First-principles data

r²SCAN predicts that Pt3TeO6 [R3] has a formation energy of -0.3 eV per atom.
r²SCAN gives Mn3Al [I4/mmm, No. 139] a volume of 13 Å³ per atom.
GGA-PBEsol predicts that SrSnCO [P3m1, No. 156] has a formation energy of -0.8 eV per atom.
GGA-PBEsol gives Ru2P [Pnma, No. 62] (-0.5% biaxial strain in the (001) plane) a density of states within about 0.4 eV of the Fermi level of 0.883 states/eV per atom, an energy relative to the unstrained cell of 0.552 meV/atom and a mean in-plane stress, positive in tension of -1.700 GPa.
GGA-PBE predicts that a 2D form of MoTe2 (+1% biaxial strain in its plane) has an electron effective mass of 0.52 electron masses.
PBE+D3(BJ) predicts that WMo2ReS8 [Pmm2, No. 25] has a lattice constant a of 3.137 Å, a lattice constant b of 12.07 Å, a lattice constant c of 5.456 Å, a density of 6.580 g/cm³, a mean distance to the nearest neighbour of 2.394 Å and a shortest distance from S to its first shell of neighbours of 2.371 Å.
PBE+U gives Ba3IrMn2O9 [R-3m, No. 166] a volume of 14 Å³ per atom.
DFT-LDA gives PtPd2CoSi4 [Pm, No. 6] a volume of 14 Å³ per atom.
GGA-PBE predicts that CdZn5S3Se3 [P3m1, No. 156] has a hole mass (harmonic mean over directions) of 0.322 m_e.
SCAN predicts that HfZr2TiO8 [Amm2, No. 38] has a computed band gap of 3.1 eV.
EAM (force field) predicts that Co4Pd3Ni [Amm2] has a lowest optical phonon at the zone centre (negative if imaginary) of 98.75 cm⁻¹.
GGA-PBEsol gives InAlO3 [Pm-3m] (on the lattice of LaAlO3) (remark: without LO-TO splitting) a highest zone-center phonon of 689 cm⁻¹.
GGA-PBEsol gives SiGe [Pm] (-3% uniaxial strain along [001]) a lowest optical phonon at the zone centre (negative if imaginary) of 59.38 cm⁻¹.
As measured, ZnSiO3 (phase not stated) has a formation enthalpy of -1262 kJ/mol. MACE-MPA-0 (machine-learned potential) gives ZnSiO3 [Imm2, No. 44] (started as Imm2) a formation energy of -2.2 eV per atom.
r²SCAN gives ThCo2Ge2 [P4/nmm, No. 129] (no spin) a density of states within about 0.2 eV of the Fermi level of 0.786 states/eV per atom and an energy relative to the ferromagnetic start of 28.81 meV per Co atom.
PBE+D3(BJ) gives Ca4PI5 [I4/mmm, No. 139] (on the lattice of Ca4AsI5) a mean distance to the nearest neighbour of 2.976 Å and a mean distance from the P site to its 6 nearest neighbours of 2.953 Å.
LAK predicts that ordered Ta0.5Nb0.5O2 [Cmmm, No. 65] (at 10 GPa) has a computed band gap of 0.0 eV.
Experimentally, NaBr (Fm-3m) has a highest zone-centre phonon of 135 cm⁻¹ (film, far-infrared transmission). PET-OMat-S+D3(BJ) (machine-learned potential) gives rocksalt NaBr [Fm-3m, No. 225] (remark: without LO-TO splitting) a highest zone-center phonon of 147 cm⁻¹.
PET-OMat-S (machine-learned potential) gives Si2AlMo2N5 [R3m, No. 160] a volume of 9 Å³ per atom.
GGA-PBEsol gives a 2D form of ReTe2 a mean distance to the nearest neighbour of 2.676 Å, a height between the outermost atoms of 3.295 Å, a lattice constant a of 3.653 Å and a mean distance from the Re site to its 6 nearest neighbours of 2.676 Å.
DFT-LDA gives L12 PtNi3 a density of states within about 0.2 eV of the Fermi level of 1.711 states/eV per atom, a spin polarisation near the Fermi level of -51.69 % and a largest spin moment on one atom of 0.587 μB.
GGA-PBE predicts that ordered Ga1.5Al0.5O3 [Cm, No. 8] (-1.6% biaxial strain in the (100) plane) has an energy relative to the unstrained cell of 4.349 meV/atom and a mean in-plane stress, positive in tension of -3.979 GPa.
GGA-PBEsol gives HfMn5O6 [P-6] (remark: not the ground state) a magnetic moment of 1.6 μB per atom.
SevenNet-0+D3(BJ) (machine-learned potential) predicts that rutile-type CaBr2 has an energy relative to the Pnnm structure of 3.17 meV/atom.